DFT results

Experiment gives ZrO2 (P21/c) a shear modulus of 97 GPa (baddeleyite), a Young's modulus of 240 GPa (monoclinic, ceramic) and a Poisson's ratio of 0.3 (monoclinic, ceramic).
Task: estimate the rVV10 result for baddeleyite (zirconium(IV) oxide).
Answer: polycrystalline shear modulus G 83.7 GPa, tensile modulus (isotropic) 218 GPa, aggregate Poisson's ratio 0.301, single-crystal elastic constant C11 302 GPa, single-crystal elastic constant C12 163 GPa and single-crystal elastic constant C13 89.8 GPa

Task: estimate the optB86b-vdW result for NaNO2 (Imm2).
Answer: polycrystalline shear modulus G 11.9 GPa, tensile modulus (isotropic) 31.5 GPa, aggregate Poisson's ratio 0.318, single-crystal elastic constant C11 35.3 GPa, single-crystal elastic constant C12 23.0 GPa and single-crystal elastic constant C13 10.6 GPa

In experiments on Bi12GeO20 (I23), the shear modulus is 32 GPa, the Young's modulus is 82 GPa, the Poisson's ratio is 0.216 (cubic, single crystal, 295 K, Hill average of single-crystal constants, adiabatic, resonance), the C11 is 128.48 GPa (single crystal, 300 K) and the C12 is 30.5 GPa (point group 23, single crystal).
Task: estimate the r2SCAN+rVV10 result for sillenite-type Bi12GeO20.
Answer: polycrystalline shear modulus G 36.8 GPa, tensile modulus (isotropic) 93.6 GPa, aggregate Poisson's ratio 0.272, single-crystal elastic constant C11 140 GPa, single-crystal elastic constant C12 32.6 GPa and single-crystal elastic constant C13 32.6 GPa

Experimentally, Co2SiO4 (Pnma) has a shear modulus of 62 GPa (olivine, single crystal, 298 K, Hill average of single-crystal constants, resonance) and a Poisson's ratio of 0.316 (olivine, single crystal, 298 K, Hill average of single-crystal constants, resonance).
Q: What does HSEsol give for Co2SiO4 (Pnma)?
A: The polycrystalline shear modulus G is 69.3 GPa, the tensile modulus (isotropic) is 182 GPa, the aggregate Poisson's ratio is 0.310, the single-crystal elastic constant C11 is 215 GPa, the single-crystal elastic constant C12 is 108 GPa and the single-crystal elastic constant C13 is 112 GPa.

In experiments on FeB (Pnma), the Young's modulus is 343 GPa (298 K) and the Poisson's ratio is 0.15.
Q: What does r2SCAN+D3 give for β-iron monoboride (Pnma, no. 62)?
A: The polycrystalline shear modulus G is 170 GPa, the tensile modulus (isotropic) is 413 GPa, the aggregate Poisson's ratio is 0.217, the single-crystal elastic constant C11 is 365 GPa, the single-crystal elastic constant C12 is 180 GPa and the single-crystal elastic constant C13 is 127 GPa.

In the lab, Hf2SnC (P63/mmc) shows a Young's modulus of 237 GPa (211 MAX phase).
Q: What does PBE0 give for hafnium tin carbide MAX phase (P6_3/mmc, no. 194)?
A: The polycrystalline shear modulus G is 89.0 GPa, the tensile modulus (isotropic) is 223 GPa, the aggregate Poisson's ratio is 0.250, the single-crystal elastic constant C11 is 248 GPa, the single-crystal elastic constant C12 is 74.4 GPa and the single-crystal elastic constant C13 is 109 GPa.

As measured, FeSi (P213) has a shear modulus of 116.5 GPa (ultrasonic interferometry with synchrotron X-rays), a Young's modulus of 310 GPa, a C11 of 316.7 GPa (single crystal, 300 K) and a C12 of 105.8 GPa (single crystal, 6.5 K, ultrasonic pulse-echo).
Task: estimate the optB86b-vdW result for ε-iron monosilicide (P2_13, no. 198).
Answer: polycrystalline shear modulus G 144 GPa, tensile modulus (isotropic) 356 GPa, aggregate Poisson's ratio 0.233, single-crystal elastic constant C11 391 GPa, single-crystal elastic constant C12 138 GPa and single-crystal elastic constant C13 138 GPa

Task: estimate the r2SCAN+D3 result for 2H-stannic sulfide (P-3m1, no. 164).
Answer: polycrystalline shear modulus G 22.7 GPa, tensile modulus (isotropic) 56.3 GPa, aggregate Poisson's ratio 0.237, single-crystal elastic constant C11 136 GPa, single-crystal elastic constant C12 35.4 GPa and single-crystal elastic constant C13 10.9 GPa